C10F8 in P2_1/c; rVV10; atomic volume: 12 Å³ per atom [experiment: volume = 11.76 Å³/atom (100 K, diffraction)]
AsTeU in I4/mmm; PBEsol; atomic volume: 24 Å³ per atom [experiment: volume = 24.79 Å³/atom (diffraction)]